## Ti6C5O in P4/mmm, face: (0 0 1)
DFT-PBEsol results
surface energy of the most stable (001) termination: 1.57 J/m^2
(001) work function for the energetically most favorable termination: 2.13 eV

## Rh6Na11KF36 in P321
DFT-r2SCAN results
computed E_gap: 0.4 eV

## Li2SrRuSi in Cmcm
DFT-r2SCAN results
ΔHf: -0.3 eV atom⁻¹

## AlW2B2 in P4/mbm
DFT-r2SCAN results
K0: 304 GPa

## Zr2BaCsO6 in Fm-3m
DFT-r2SCAN results
atomic volume: 15 Å^3/atom

## Sc2TeO6 in P4_2/mnm
DFT-HSE06 results
atomic volume: 12 Å^3/atom

## A15 PtV3, (210) surface
DFT-r2SCAN results
work function Φ: 4.3 eV

## Sc2KAsS2 in P-3m1, (01-14) surface
r2SCAN+rVV10 results
VBM depth below vacuum: 3.8 eV

## IrAcSe3 in Pnma
r2SCAN+rVV10 results
ρ_calc: 9.34 g/cc
energy relative to competing phases: 26 meV/atom
cohesion energy: 5.23 eV atom⁻¹

## TaLaO4 in P2/c
DFT-r2SCAN results
ρ_calc: 7.69 g/cc
energy relative to competing phases: -52 meV/atom
cohesion energy: 7.37 eV atom⁻¹

## La2GaN3 in C2/c
DD-RSH-CAM results
computed electronic band gap from the dielectric-dependent range-separated hybrid DD-RSH-CAM: 2.74 eV

## Zn6Ba5TlLi5K6GeF36 in Cm
DFT-r2SCAN results
ΔHf: -3.2 eV atom⁻¹

## PbLa7GaAl7O24 in P1
r2SCANh results
atomic volume: 11 Å^3/atom

## Ba5Mg19Ge12 in P-62m
DFT-r2SCAN results
K0: 49 GPa

## Nb2Ca4O9 in P-3c1
DFT-r2SCAN results
computed E_gap: 4.4 eV

## AgCu5Ba4 in C2/m, (100) surface
DFT-r2SCAN results
surface energy: 0.2 J/m^2

## ReAlZnO3N in P-4m2
DD-r2SCANH with spin-orbit coupling results
excess of the smallest direct bandgap over the fundamental bandgap at the DD-r2SCANH level: 0.05 eV

## AgRa6S5 in P-3m1, (01-12) surface
r2SCAN+rVV10 results
work function Φ: 2.2 eV

## WY2O6 in P2_12_12_1
DFT-HSE06 results
computed E_gap: 5.0 eV

## Pb2GaNbO6 in R3, (2-1-13) surface
DFT-r2SCAN results
surface energy: 0.9 J/m^2

## Bi2NaKSe4 in P2/m
r2SCAN+rVV10 results
ρ_calc: 5.82 g/cc
energy relative to competing phases: 14 meV/atom
cohesion energy: 3.12 eV atom⁻¹

## ZrSr4Ge3O12 in Im-3m, ion: O, by: vacancy, directions: 3
r2SCAN (on a learned potential's structures, which DFT didn't relax again where its forces were small, with any size correction from that potential's own relaxations) results
3D percolation barrier for vacancy-mediated O migration: 0.20 eV

## BeGeAs2 in Pna21, (120) surface
DFT-r2SCAN results
surface energy: 0.8 J/m^2

## NiTe3 in C2/m
r2SCAN+rVV10 results
shear modulus: 23 GPa
Young's modulus (Y): 61 GPa

## Na6Ga3Al3Te4O24 in I-43d
DFT-r2SCAN results
K0: 120 GPa

## FeSi-type SnRh
DFT-r2SCAN results
atomic volume: 17 Å^3/atom
observed: volume = 16.92 Å³/atom (diffraction)

## Y4Si9 in P-6, (0001) surface
r2SCAN+rVV10 results
work function Φ: 4.6 eV

## Sc6InGa in P-6m2, (11-22) surface
DFT-r2SCAN results
surface energy: 1.4 J/m^2

## W3TeS5 in R3m
DFT-r2SCAN results
net spin moment: 0.0 μB/atom

## ScHf2N3 in P63/mmc
DFT-r2SCAN results
atomic volume: 12 Å^3/atom

## In5Mg3TlTe12 in C2
r2SCAN+rVV10 results
atomic volume: 35 Å^3/atom

## NbZrS3 in P2_1/m
DFT-r2SCAN results
atomic volume: 20 Å^3/atom